Computed values

r²SCAN+rVV10 predicts that LiInGeSe4 (space group I-4) has a formation enthalpy of -0.7 eV atom⁻¹. r²SCAN+rVV10 predicts that the magnesium cadmium telluride MgCdTe₂ (space group Pmc2₁) has a formation enthalpy of -0.8 eV atom⁻¹. r2SCAN meta-GGA gives the Lu-Ni-Pt compound Lu₂NiPt (space group Amm2) a formation enthalpy of -0.9 eV atom⁻¹. r2SCAN meta-GGA gives the manganese ruthenium arsenide MnRuAs (space group Pnma) a formation enthalpy of -0.4 eV atom⁻¹. DFT (PBE) predicts that NaCl-type terbium monoarsenide has a formation enthalpy of -1.5 eV atom⁻¹. As measured, it has a formation enthalpy of -75 kcal/mol, or -1.63 eV/atom (NaCl structure). r²SCAN+rVV10 predicts that the sodium nickel aluminum oxide NaNi₂AlO₆ (space group Cm) (non-spin-polarized) has a formation enthalpy of -1.7 eV atom⁻¹. r²SCAN+rVV10 gives calcite-type InBO3 (space group R-3c) a formation enthalpy of -2.3 eV atom⁻¹. DFT (PBE) gives barium uranate(IV) (space group Pnma) a formation enthalpy of -3.0 eV atom⁻¹. When BaUO3 (phase not stated) is measured, the formation enthalpy is -1690 kJ/mol (298.15 K). DFT (PBE) gives γ-phosphorus(V) nitride a formation enthalpy of -0.2 eV atom⁻¹. In the lab, P3N5 (phase not stated) shows a formation enthalpy of -298 kJ/mol. DFT (PBE) predicts that the Tb-Rh-In compound TbRhIn₅ (space group P4/mmm) has a formation enthalpy of -0.4 eV atom⁻¹. r²SCAN+rVV10 gives the cesium radium chloride CsRaCl₃ (space group Pnma) a formation enthalpy of -2.7 eV atom⁻¹. DFT (PBE) predicts that the Ce-Co-Zn compound CeCoZn (space group P6̄2m) has a formation enthalpy of -0.3 eV atom⁻¹. r2SCAN meta-GGA predicts that iridium(VI) fluoride (space group R3̄) has a formation enthalpy of -1.6 eV atom⁻¹. As measured, IrF6 (phase not stated) has a formation enthalpy of -0.85824 eV/atom (298 K). r2SCAN meta-GGA gives LuPd2Al (space group Cmcm) a formation enthalpy of -0.9 eV atom⁻¹. r2SCAN meta-GGA predicts that magnesium aluminum oxide spinel has a formation enthalpy of -3.3 eV atom⁻¹. In experiments on it, the formation enthalpy is -2299 kJ/mol (298 K, NIST-JANAF thermochemical tables). r²SCAN+rVV10 gives strontiofluorite (strontium difluoride) a formation enthalpy of -4.3 eV atom⁻¹. Measurements on SrF2 (Fm-3m) find a formation enthalpy of -1218 kJ/mol, or -4.209 eV/atom (powder, 298 K, precipitation calorimetry). r²SCAN+rVV10 predicts that chromium(VI) oxide (space group R3) has a formation enthalpy of -1.5 eV atom⁻¹. In the lab, CrO3 (Ama2) shows a formation enthalpy of -140 kcal/mol (298 K). r2SCAN meta-GGA predicts that the manganese iridium phosphide Mn₄Ir₆P (space group I4/mmm) has a formation enthalpy of -0.4 eV atom⁻¹. DFT (PBE) predicts that caustic soda (space group I4/m) has a formation enthalpy of -1.3 eV atom⁻¹. When NaOH (Cmcm) is measured, the formation enthalpy is -425.93 kJ/mol (298 K). r2SCAN meta-GGA gives the cesium silver chloride CsAgCl₂ (space group P3₁21) a formation enthalpy of -1.4 eV atom⁻¹. r2SCAN meta-GGA predicts that tetragonal MnFeAs has a formation enthalpy of -0.3 eV atom⁻¹. r2SCAN meta-GGA gives the ruthenium zirconium antimonide Ru₂ZrSb (space group I4/mmm) a formation enthalpy of -0.5 eV atom⁻¹. DFT (PBE) predicts that the terbium platinum germanide TbPtGe (space group Imm2) has a formation enthalpy of -1.1 eV atom⁻¹. HSE06+D3 predicts that dihafnium sulfide (space group P6₃/mmc) has a formation enthalpy of -1.1 eV atom⁻¹.